Calculated properties

Task: estimate the HSE06 result for Al₁₁Lu₅Cs₁₆O₃₂ [P1, no. 1].
Answer: volume 18.7 Å³ per atom

In experiments on AgInS2 (I-42d), the volume is 24.16 Å³/atom (diffraction).
Q: What does r²SCANh give for tetragonal silver indium disulfide?
A: The volume is 24.6 Å³ per atom.